Simulation summary

compound & symmetry & functional & average volume per atom [Å^3/atom] & experiment \\
\hline
Ag3Sb & I4_1/amd & r²SCAN & 20 & Ag3Sb (Pmm2): volume = 18.93 Å³/atom (diffraction) \\